First-principles data

## orthorhombic beryllium silicon nitride, -0.5% biaxial strain in the (010) plane
DFT-PBEsol results
average electron effective mass: 0.47 m_e

## orthorhombic Si5Ge4Sn (Imm2), +2.4% uniaxial strain along [001]
DFT-r2SCAN results
theoretical smallest direct gap: 0.338 eV

## BaSr2RhO5 (Immm)
DFT-PBEsol results
theoretical VBM–CBM gap: 0.00 eV

## TiPtSi (P-62m)
SevenNet-l3i5 (machine-learned potential) results
bulk modulus K: 183 GPa

## orthorhombic PbSiGe2 (Pmm2)
DFT-r2SCAN results
crystallographic density Dx: 6.039 g/cm³
average nearest-neighbor distance: 2.515 angstrom
lattice parameter along the a axis: 4.170 angstrom
b-axis length: 4.174 angstrom
unit cell dimension c: 12.02 angstrom
average Pb-site bond length (4 nearest neighbors): 2.667 angstrom

## monoclinic PtHfCa4O8 (P2/m)
DFT-r2SCAN results
mean atomic volume: 12.9 Å^3/atom

## triclinic Ru2P2SeS (P-1), P-1 order with 57% unlike pairs
revTPSS results
remark: doubtful: it includes the strain energy of another functional's geometry
ΔE relative to the P-1 ordered structure (36% unlike pairs): 4.540 meV/atom

## hexagonal TlY2CsS4 (P-6m2)
DFT-PBEsol results
formation energy: -1.72 eV atom⁻¹

## trigonal MoRu3N2 (P3m1)
PET-MAD-S 1.6 (machine-learned potential) results
remark: without LO-TO splitting
highest phonon wavenumber at q = 0 (without LO–TO splitting): 582 cm⁻¹

## Cr2NiAg (P4/mmm)
DFT-PBEsol results
isotropic Young's modulus in the Voigt–Reuss–Hill (VRH) scheme: 215.4 GPa
maximum phonon frequency at Γ (simulation cell): 278.2 cm⁻¹
Poisson's ratio from the Hill-averaged bulk and shear moduli: 0.268

## tetragonal Tl2NiNaF6 (I4/mmm)
SevenNet-0 (machine-learned potential) results
remark: doubtful
frequency of the lowest Γ-point optical mode (negative values denote imaginary frequencies): -94.89 cm⁻¹

## AsOF (Pnma)
PBEsol+D3(BJ) results
formation energy: -1.52 eV atom⁻¹

## hexagonal GaAlZn4O7 (P63/mmc)
DFT-HSE06 results
theoretical smallest direct gap: 3.042 eV

## 2H-WS2 (P63/mmc), +2.4% shear strain between [11-20] and [1-100]
MVS results
harmonic mean of the directional hole effective masses: 0.676 m_e
experiment: WS2 (single layer, P63/mmc): hole mass 0.4 m_e (monolayer, film, 110 K, ARPES)

## HfPd6Sn (P4/mmm), on the lattice of HfRh6Sn
DFT (LDA) results
average DOS within approximately ±0.2 eV of the Fermi level: 0.174 states/eV per atom

## hexagonal Al4Co2Sc3 (P-6), spins ferromagnetic
DFT-r2SCAN results
formation energy: -0.51 eV atom⁻¹

## MgTl2CdF6 (P4/mmm), at 3 GPa
GAM results
mean atomic volume: 15.8 Å^3/atom

## monoclinic HgCuF5 (C2/m)
SevenNet-0 (machine-learned potential) results
frequency of the lowest Γ-point optical mode (negative values denote imaginary frequencies): 73.16 cm⁻¹

## orthorhombic GaCdPd10As2 (Pmmm), -0.5% biaxial strain in the (100) plane
DFT-PBEsol results
mean atomic volume: 15.4 Å^3/atom

## trigonal SnHf2SSe5 (P3m1), -1% biaxial strain in the (0001) plane
DFT (LDA) results
theoretical smallest direct gap: 0.918 eV

## orthorhombic NbSr3N3 (Cmcm)
PET-OMat-S (machine-learned potential) results
frequency of the lowest Γ-point optical mode (negative values denote imaginary frequencies): 29.11 cm⁻¹

## tetragonal carbon dioxide (P42/mnm)
DSH results
remark: doubtful: the result may have an error that comes from the set-up or the analysis
strong optical absorption onset E_onset at 10 μm⁻¹: 13.19 eV
R(589 nm): 2.923 %
RI at 589 nm: 1.413
RI at 193 nm: 1.468
experiment: CO2 (cubic): refractive index 1.4 (at 589 nm, solid CO2)

## monoclinic MgSn2Pb3S6 (C2/m)
PBEsol0 results
theoretical smallest direct gap: 0.941 eV

## hexagonal vanadium digermanide (P6222), +2.4% biaxial strain in the (11-20) plane
DFT-PBEsol results
mean atomic volume: 14.8 Å^3/atom